{"compound": "Tl2AgCuI4", "space_group": "I-42m", "method": "HSE06", "calculated minimum direct band gap [eV]": 1.80}
{"compound": "calcium niobium boride CaNb2B6", "space_group": "P6/mmm", "method": "r2SCAN", "calculated density [g/cm^3]": 5.35, "energy relative to competing phases [meV/atom]": -8, "atomization energy per atom [eV per atom]": 6.45, "total density of states (TDOS) at E_F [per eV per atom]": 0.30}
{"compound": "zinc tin fluoride ZnSnF6", "space_group": "R-3", "method": "r2SCAN, with polar phonons by Feynman's polaron", "m_p* (large electron polaron) [mₑ]": 1.198}
{"compound": "thallium chromium fluoride TlCrF4", "space_group": "P4/mmm", "method": "r2SCAN", "V/N [Å3/atom]": 15}
{"compound": "intermetallic Mn2GaAl", "space_group": "I4/mmm", "method": "r2SCAN", "r.m.s. velocity on the Fermi surface [10⁵ m/s]": 4.64}
{"compound": "CaSb2O4", "space_group": "P42/mbc", "method": "r2SCAN", "V/N [Å3/atom]": 19}
{"compound": "strontium aluminum telluride SrAl2Te4", "space_group": "I422", "method": "r2SCAN with independent particles and HSE06's gap", "independent-particle electronic dielectric constant": 6.56, "polarization anisotropy of the absorption onset [eV]": 0.00, "theoretical maximum solar cell efficiency for a film 500 nm thick [%]": 3.1, "optical absorption coefficient α at 589 nm [per μm]": 0.00}
{"compound": "LiZn4N3", "space_group": "R-3m", "method": "r2SCAN", "calculated minimum direct band gap [eV]": 0.15}
{"compound": "zirconium antimonide Zr3Sb", "space_group": "I-42m", "method": "r2SCAN+rVV10", "E_form [eV per atom]": -0.6}
{"compound": "intermetallic AgAuPb3Bi", "space_group": "C2", "method": "r2SCAN", "E_form [eV per atom]": 0.0}
{"compound": "cadmium tungsten nitride CdWN2", "space_group": "P63/mmc", "method": "r2SCAN", "magnetization M [Bohr magnetons per atom]": 0.0}
{"compound": "lithium aluminum telluride LiAlTe2", "space_group": "I-42d", "method": "r2SCAN", "V/N [Å3/atom]": 30}
{"compound": "tantalum sulfide TaS3", "space_group": "P21/m", "method": "vdW-DF3-opt2", "V/N [Å3/atom]": 18, "expt.": "TaS3 (C2/m): volume = 19.46 Å³/atom (293 K, diffraction)"}
{"compound": "bismuth tin telluride Bi2Sn2Te5", "space_group": "P-3m1", "method": "optB86b-vdW", "E_form [eV per atom]": -0.2}
{"compound": "thorium aluminum hydride Th2AlH4", "space_group": "I4/mcm", "method": "r2SCAN", "magnetization M [Bohr magnetons per atom]": 0.0}
{"compound": "intermetallic Na3AlBi2", "space_group": "Ibam", "method": "r2SCAN+rVV10", "V/N [Å3/atom]": 29}